Calculated properties

At the DFT-HSE06 level, intermetallic Ti6SnPb (Amm2) shows a calculated band gap Eg of 0.00 eV. According to r2SCAN+SOC, ZrAu2In (Pmmm) has a calculated band gap Eg of 0.00 eV. According to optB86b-vdW, TiSn4S4Se6 (P3m1) (under an applied pressure of 2 GPa) has a calculated band gap Eg of 0.17 eV. According to HISS+SOC, AuCd-type PtNb has a calculated band gap Eg of 0.00 eV. When PtNb (phase not stated) is measured, the band gap is 0 eV (a metal, no gap). According to GFN1-xTB (tight binding), Ge5C3 (Cm) has a calculated band gap Eg of 0.00 eV. According to DFT-HSE06, potassium indium iodide (K3In2I5) (C2/m) has a calculated band gap Eg of 3.13 eV. According to DFT-HSE06, BN (P-6m2) has a calculated band gap Eg of 5.68 eV. Measurements on it find an optical gap of 6.04 eV (deep-UV cryogenic micro-photoluminescence of the exciton). At the DFT-HSE06 level, cubic Ni4N shows a calculated band gap Eg of 0.00 eV. At the DFT-HSE06 level, lanthanum zirconium nitride (LaZr3N4) (Pm-3m) shows a calculated band gap Eg of 0.00 eV. According to N12, beta-cristobalite SiO2 (I-42d) (strained +1.5% in shear between [110] and [001]) has a calculated band gap Eg of 6.24 eV. When unstrained SiO2 (quartz, P3121) is measured, the band gap is 9.0 eV (approximate). According to HSE12s, SnHgCuAgTe4 (I-4) has a calculated band gap Eg of 0.34 eV. At the WC level, intermetallic Ti2CoIn (F-43m) shows a calculated band gap Eg of 0.00 eV. According to DFT-HSE06, Sc2Te2Se (Cc) (strained +1.5% in shear between [010] and [001]) has a calculated band gap Eg of 1.20 eV. According to DD-r2SCANH, wurtzite ZnO (P63mc) (+3% shear strain between [1-100] and [11-20]) has a calculated band gap Eg of 3.23 eV. In experiments on unstrained ZnO (P63mc), the band gap is 3.28 eV (powder, 300 K, photoluminescence). At the revTPSS level, magnesium hafnium carbide (MgHf2C) (P63/mmc) shows a calculated band gap Eg of 0.00 eV. According to rev-vdW-DF2, Mg2CuAl (Amm2) has a calculated band gap Eg of 0.00 eV. According to DFT (LDA), SnMg4Se2Te3 (R3m) ((0001)-plane biaxial strain: -2%) has a calculated band gap Eg of 0.00 eV. At the GW (G₀W₀@r2SCAN) level, yttrium indium nitride (Y5InN6) (P2/m) (+2.4% equibiaxial strain in (010), other strain components zero) shows a calculated band gap Eg of 1.31 eV. At the DFT (LDA) level, intermetallic Ru2Ir2Co (Immm) shows a calculated band gap Eg of 0.00 eV. According to GW (G₀W₀@PBE), MgCdZnSe3 (P1) has a calculated band gap Eg of 2.48 eV. At the DFT-HSE06 level, CdAg2GeTe2Se2 (C2) ((100)-plane biaxial strain: +0.75%) shows a calculated band gap Eg of 0.71 eV. At the rVV10 level, tantalum niobium titanium sulfide (Ta2NbTiS8) (Pmm2) shows a calculated band gap Eg of 0.00 eV. At the HSE06+D3 level, gold bromide (AuBr3) (P-1) (under an applied pressure of 1.5 GPa) shows a calculated band gap Eg of 1.61 eV. According to DFT-HSE06, AlInLi2SeS3 (P1) ((001)-plane biaxial strain: +1.6%) has a calculated band gap Eg of 3.74 eV. At the DFT-HSE06 level, Y6WO12 (R-3) shows a calculated band gap Eg of 4.70 eV. At the r2SCAN+rVV10 level, calcium manganese oxide (Ca2MnO3) (Immm) shows a calculated band gap Eg of 2.58 eV. At the PBEsol+DMFT level, rhodium platinum germanide (RhPtGe) (F-43m) shows a calculated band gap Eg of 0.00 eV. At the HISS+SOC level, lithium bismuth chloride (LiBiCl6) (P312) shows a calculated band gap Eg of 2.44 eV. At the DFT-PBEsol level, BaSiP2O8 (C2/m) (under an applied pressure of 3 GPa) shows a calculated band gap Eg of 5.70 eV. At the DFT-HSE06 level, intermetallic Sc2AuAl3 (R-3m) shows a calculated band gap Eg of 0.00 eV. At the DFT-HSE06 level, TiNb2Mo (F-43m) shows a calculated band gap Eg of 0.00 eV. According to DFT-r2SCAN, Zn3Te2O (Cmc21) has a calculated band gap Eg of 1.02 eV.